Simulation summary

BaNi₂Cd (R3̄m, no. 166) by HSE06 → volume 23.0 A^3/atom
RbCd₂BO₃BrCl (R3, no. 146) by GAM → hole effective mass m_h* harmonically averaged over directions 2.306 m₀
wolframite-type NiMoO₄, +2.4% strain along [100], no Poisson relaxation by r2SCAN (remark: not the ground state; without LO-TO splitting) → highest-frequency Γ mode without LO–TO splitting 825 cm⁻¹ [experimental value: unstrained NiMoO4 (P2/c): highest zone-centre phonon = 852 cm⁻¹ (polycrystal, 295 K, Raman spectroscopy)]
Zr₃TiBi₂P₂ (P3m1, no. 156) by SevenNet-l3i5 (machine-learned potential) → arithmetic mean of the Voigt and Reuss shear moduli 41.45 GPa, E_VRH 109.6 GPa, elastic constant C11 152.4 GPa, elastic constant C12 75.41 GPa, elastic constant C13 84.36 GPa, elastic constant C33 129.1 GPa
BaGa₂B₂O₇ (R32, no. 155) by HSE06 → volume 15.7 A^3/atom [experimental value: BaGa2B2O7 (Cmcm): volume = 12.36 Å³/atom (diffraction)]
BaZnGa₂Al (I4̄m2, no. 119) by LDA → E_f -0.40 eV atom⁻¹
KTaF₆ (Fm3̄m, no. 225) by PBEsol → static dielectric constant 3.7
CuSn2 (C2/m) by r2SCAN → density of states within about 0.2 eV of the Fermi energy 0.351 states/eV per atom
VWCN (P3m1, no. 156) by r2SCAN → volume 9.6 A^3/atom
Sr₂AuAs (R3m, no. 160) by PBEsol (remark: without LO-TO splitting) → highest-frequency Γ mode without LO–TO splitting 155 cm⁻¹
MgY2Te4 (R-3m) by r2SCAN+rVV10+SOC → volume 32.1 A^3/atom
Pt₆GaGe (I4̄2m, no. 121) by PBEsol → basal-plane resistivity due to electron-phonon scattering at 300 K 42.64 micro-ohm cm, c-axis electron-phonon resistivity at 300 K 51.57 micro-ohm cm, electron-phonon coupling parameter 0.377, electron mean free path (EMFP) at 300 K 4.300 nm
La2TaNb3Ir4 (C222) by SCAN (remark: doubtful: it includes the strain energy of another functional's geometry) → enthalpy of mixing ΔH_mix from the I4/mmm end members LaTa₂Ir₂ and LaNb₂Ir₂ 0.510 meV per atom
VGaF₆ (R3̄, no. 148), (0001) in-plane biaxial strain of +2.25% by PBEsol (remark: without LO-TO splitting) → highest-frequency Γ mode without LO–TO splitting 632 cm⁻¹
Cu2O (Pn-3m), -3% uniaxial strain along [110] by MS0 → calculated minimum direct band gap 0.697 eV [experimental value: unstrained Cu2O (cuprite, Pn-3m): band gap = 2.0 eV]
Nb₂CoSi₂ (Immm, no. 71) by r2SCAN → crystallographic density D_x 7.127 g/cm3, nearest-neighbor distance averaged over all atoms 2.403 Å, cell parameter a 3.590 Å, cell parameter along the b axis 5.023 Å, c-axis lattice parameter 7.776 Å, mean distance between the cobalt site and the 4 closest atoms 2.230 Å
NbPdS₂ (P6̄m2, no. 187) by AM05 → volume 17.3 A^3/atom
HfZr₄Ag (P4/mmm, no. 123) by PET-MAD-S 1.6 (machine-learned potential) → bulk modulus B_0 82 GPa
CuAgSe₄O₁₀ (P1̄, no. 2) by r2SCAN+D3(BJ) → calculated E_gap 0.55 eV
AuSeH (P1̄, no. 2) by rev-vdW-DF2 (remark: without LO-TO splitting) → highest-frequency Γ mode without LO–TO splitting 4177 cm⁻¹
La₂RuSe (P4/mmm, no. 123) by PBEsol → density of states within about 0.2 eV of the Fermi energy 0.497 states/eV per atom, arithmetic mean of the Voigt and Reuss shear moduli 31.10 GPa, E_VRH 82.01 GPa, elastic constant C11 100.1 GPa, elastic constant C12 79.97 GPa, elastic constant C13 36.50 GPa
Sc₆SiGeC₂ (Fm3̄m, no. 225), (001) in-plane biaxial strain of +1.6% by LDA → frequency of the lowest Γ-point optical mode (negative values denote imaginary frequencies) 80.81 cm⁻¹
VP₄ (C2/m, no. 12) by rSCAN (remark: doubtful: it includes the strain energy of another functional's geometry) → E_f -0.39 eV atom⁻¹
C15 Cr₂Zr (Fd3̄m, no. 227) by HSE06 → volume 14.7 A^3/atom [experimental value: volume = 15.65 Å³/atom (diffraction)]